First-principles data

Formula; Symmetry; Case; Method; Remark; Result; measured
MgZn3O4; Pmm2, No. 25; -0.8% axial strain in the [100] direction; r²SCAN; -; calculated direct band gap 1.691 eV; Mg0.25Zn0.75O (alloy, wurtzite, P63mc): band gap 3.8 eV (film, 300 K, optical absorption)
Nb2Mo2SSe7; P3m1; +1% biaxial strain in the (0001) plane, other dimensions held; GFN1-xTB (tight binding); -; "density of electronic states g(E) within roughly 0.4 eV on either side of the Fermi level 0.516 states/eV per atom; energy relative to the unstrained structure 1.701 meV atom⁻¹; average of the two in-plane principal stresses (tension taken as positive) 1.357 GPa"; -
Pd3Nb2Se8; Pbam, No. 55; -2.4% axial strain in the [100] direction; PET-OMat-S+D3(BJ) (machine-learned potential); -; mean atomic volume 21.4 Å^3/atom; -
InI; -; sheet; r²SCAN; -; ionisation energy 5.12 eV; -
SnGeO4; Pmn2_1, No. 31; -1% axial strain in the [100] direction; mBJ; -; hole effective mass mh* harmonically averaged over directions 1.841 m_e; -
Cs5Cl3Br2; Cmmm, No. 65; +1% axial strain in the [010] direction; vdW-DF-cx; -; calculated direct band gap 5.062 eV; -
ZrMo3N4; Cmmm, No. 65; -; PET-OMat-S (machine-learned potential); without LO-TO splitting; highest-frequency Γ mode without LO–TO splitting 558 cm-1; -
Zn4S3O; Cm, No. 8; (010) biaxial strain, ε = +2.4%; PET-OMAD-S (machine-learned potential); -; mean atomic volume 17.7 Å^3/atom; -
V2Se5; Pmmn, No. 59; -; LAK; -; calculated E_gap 0.00 eV; -
NbWSi4; C2/m, No. 12; -; PET-OMat-S (machine-learned potential); -; mean atomic volume 14.2 Å^3/atom; -
NiAgRu2; P4mm, No. 99; -; SevenNet-0 (machine-learned potential); -; heat of formation 0.24 eV per atom; -
InGaTe3; -; sheet; PET-OMat-S (machine-learned potential); -; average in-plane Young's modulus of the sheet 45.05 N/m; -